r²SCAN gives SiGe in No. 187 (-1.2% (10-10) biaxial strain) a calculated lowest direct band-gap energy E_dir of 0.695 eV. HSE06 gives BN in F-43m (at 8 GPa) a calculated lowest direct band-gap energy E_dir of 10.64 eV. When BN (hexagonal (h-BN), P63/mmc) is measured, the smallest direct gap is 6.4 eV (film, 300 K, photocurrent spectroscopy). GW (G0W0@PBE) predicts that wurtzite SiC ((0001)-plane biaxial strain: +3%, cell clamped out of plane) has a calculated lowest direct band-gap energy E_dir of 4.587 eV. When unstrained SiC (cubic, F-43m) is measured, the smallest direct gap is 6.0 eV (300 K). PBE0@PBE predicts that wurtzite CdS (+0.5% (0001) biaxial strain) has a calculated lowest direct band-gap energy E_dir of 2.829 eV. Experiment gives unstrained CdS (P63mc) a band gap of 2.42 eV. GW (G0W0@PBE) gives zinc blende BeSe in No. 216 a calculated lowest direct band-gap energy E_dir of 5.835 eV. As measured, it has a smallest direct gap of 5.5 eV (zincblende, direct gap at zone centre). GW (G0W0@PBE) predicts that CsO3Cl in No. 160 (remark: doubtful: the step to a band edge, which was taken from another method's bands, may not hold here) has a calculated lowest direct band-gap energy E_dir of 8.747 eV. GW (G0W0@PBE) predicts that zinc-blende AlAs in F-43m (-2.4% biaxial strain in the (110) plane) has a calculated lowest direct band-gap energy E_dir of 2.775 eV. In the lab, unstrained AlAs (F-43m) shows a smallest direct gap of 3.0 eV (298 K). HSE06@PBE predicts that CdCl2 in No. 166 (+1.2% (0001) biaxial strain) has a calculated lowest direct band-gap energy E_dir of 4.816 eV. Experimentally, unstrained CdCl2 (R-3m) has a band gap of 6.4 eV (single crystal, near-normal-incidence reflectance). HSE06 predicts that zinc blende InP (+0.75% [001] uniaxial strain) has a calculated lowest direct band-gap energy E_dir of 1.254 eV. In experiments on unstrained InP (zincblende, F-43m), the band gap is 1.34 eV (300 K, direct). GW (G0W0@PBE) gives BeZnS2 in P3m1 (+3% uniaxial strain along [0001]) a calculated lowest direct band-gap energy E_dir of 4.235 eV. PBEsol gives spinel MgGa2O4 in Fd-3m a calculated lowest direct band-gap energy E_dir of 3.263 eV. PBE gives Al2InN3 in No. 164 a calculated lowest direct band-gap energy E_dir of 2.928 eV. HSE06 gives B3As2N in No. 156 a calculated lowest direct band-gap energy E_dir of 0.377 eV. HSE06@PBE predicts that B4 MgSe (P = 6 GPa) has a calculated lowest direct band-gap energy E_dir of 3.996 eV. Experimentally, MgSe (zinc blende, F-43m) at ambient pressure has a band gap of 4.05 eV (300 K). HSE03 gives ScAlN2 in No. 115 (+2% (001) biaxial strain) a calculated lowest direct band-gap energy E_dir of 3.916 eV. PBEsol gives cubic RuSe2 (P = 3 GPa) a calculated lowest direct band-gap energy E_dir of 0.537 eV. PBE0 gives rock salt PbTe a calculated lowest direct band-gap energy E_dir of 1.589 eV. As measured, it has a smallest direct gap of 0.32 eV (rocksalt, 300 K). PBE0 predicts that ScInAlN3 in No. 156 has a calculated lowest direct band-gap energy E_dir of 4.322 eV. HSE06 predicts that rock salt LiBr in No. 225 (P = 10 GPa) has a calculated lowest direct band-gap energy E_dir of 7.306 eV. In experiments on LiBr (NaCl structure, Fm-3m) at ambient pressure, the band gap is 7.95 eV. GW (G0W0@PBE) predicts that Na3OCl in No. 221 (+1% (001) biaxial strain) has a calculated lowest direct band-gap energy E_dir of 4.051 eV. optB88-vdW predicts that rorisite (CaFCl) in P4/nmm (+1.5% biaxial strain in the (001) plane) has a calculated lowest direct band-gap energy E_dir of 5.889 eV. revPBE gives cubic perovskite CsCaF3 a calculated lowest direct band-gap energy E_dir of 6.915 eV. PBEsol gives CaC2-I in No. 139 a calculated lowest direct band-gap energy E_dir of 2.167 eV. GW (G0W0@LDA) predicts that tetragonal ZrO2 has a calculated lowest direct band-gap energy E_dir of 5.865 eV. Experiment gives ZrO2 (tetragonal, P42/nmc) a smallest direct gap of 5.87 eV (film, nanostructure, 5 nm layers in Al2O3 nanolaminate, Al2O3 absorption subtracted, optical transmission and reflection).